First-principles data

1. B7P4Sb3 (R3m): DFT (r2SCAN) theoretical band gap 0.26 eV
2. chalcopyrite CuBS₂, +4.5% uniaxial strain along [001]: AK13 theoretical band gap 2.33 eV [expt.: CuBS2 (I-42d): optical gap 3.61 eV (at an unstated temperature, by diffuse reflectance, on a powder)]
3. lanthanum oxytelluride (I4/mmm, No. 139), +2.25% uniaxial strain along [110], other dimensions held: hybrid DFT (HSE06) theoretical band gap 2.68 eV
4. Ca₄Ba₂SeS₅ (C2/m, No. 12): SOGGA theoretical band gap 1.93 eV
5. YAlO3 (Pnma), -2.4% biaxial strain in the (001) plane: HISS theoretical band gap 7.97 eV
6. MoZrS₃Te (P3m1, No. 156), at 4 GPa: DFT (LDA) theoretical band gap 0.00 eV
7. AlB3As2P2 (Fmm2): hybrid DFT (HSE06) theoretical band gap 1.29 eV
8. AlGa₂PSb₂ (Imm2, No. 44): hybrid DFT (HSE06) theoretical band gap 0.94 eV
9. InScO3 (R3c): DFT (PBEsol) theoretical band gap 2.85 eV
10. Mo2S3Te (P3m1): hybrid DFT (HSE06) theoretical band gap 0.00 eV
11. TaCu₃S₃Te (R3m, No. 160), +3.38% shear strain between [0001] and [1-100]: DD-RSH-CAM theoretical band gap 2.85 eV
12. beryllium telluride (P4₂/mnm, No. 136): HISS+SOC theoretical band gap 2.57 eV [expt.: BeTe (zincblende, F-43m): band gap 2.7 eV]
13. Co₃Ag₃Se₅S (Cm, No. 8): DFT (LDA) theoretical band gap 0.00 eV
14. Ga₂Cu₃ (C2/m, No. 12): hybrid DFT (HSE06) theoretical band gap 0.00 eV
15. CaCs₂H₂F₂ (I4/mmm, No. 139): hybrid DFT (HSE06) theoretical band gap 4.55 eV
16. Mg4Rh3Ir (R-3m): hybrid DFT (HSE06) theoretical band gap 0.00 eV
17. InK₄I₄Br (Cm, No. 8): DFT (PBEsol) theoretical band gap 2.59 eV
18. Ba2CuZn (R3m), at 4.5 GPa: MS-PBEl theoretical band gap 0.00 eV
19. In2Ga2AlN5 (R3m): hybrid DFT (HSE06) theoretical band gap 1.65 eV
20. Lu₄Si₃GeO₁₄ (Pm, No. 6): hybrid DFT (HSE06) theoretical band gap 6.27 eV
21. Zn₂SnMgTe₄ (I-4, No. 82), on the lattice of CdSnZn2Te4: HSE12+SOC theoretical band gap 1.34 eV
22. La₄O₂Te₃S (Cm, No. 8): GW (G₀W₀@r2SCAN) theoretical band gap 1.36 eV
23. NiPtRu₂ (P4mm, No. 99): hybrid DFT (HSE06) theoretical band gap 0.00 eV
24. Y2Se3 (C2/m): hybrid DFT (HSE06) theoretical band gap 2.05 eV
25. TiZrSe₄ (P-1, No. 2): GFN1-xTB (tight binding) (remark: doubtful: the gap is so narrow that the bands may be crossed or inverted) theoretical band gap 0.10 eV
26. InSc₂Mg (Fm-3m, No. 225): TPSS theoretical band gap 0.00 eV
27. Al₅Ru₃ (P4mm, No. 99): hybrid DFT (HSE06) theoretical band gap 0.00 eV
28. Cd₄BeMgSe₂Te₄ (C2, No. 5): hybrid DFT (HSE06) theoretical band gap 1.87 eV
29. RhLiS₂ (P-3m1, No. 164), +3% shear strain between [0001] and [1-100]: hybrid DFT (HSE06) theoretical band gap 1.84 eV
30. Rb2ZrCl2I4 (C2/m), +1% biaxial strain in the (001) plane: hybrid DFT (HSE06) theoretical band gap 2.96 eV
31. SnTaSSe₃ (P3m1, No. 156): HSE06+D3(BJ) theoretical band gap 0.00 eV
32. PtSnS₂Te₂ (P2/m, No. 10), -3.6% uniaxial strain along [100]: DFT (LDA) (remark: doubtful: it relaxed to a cell whose proportions differ from the given one's by over 8%) theoretical band gap 0.00 eV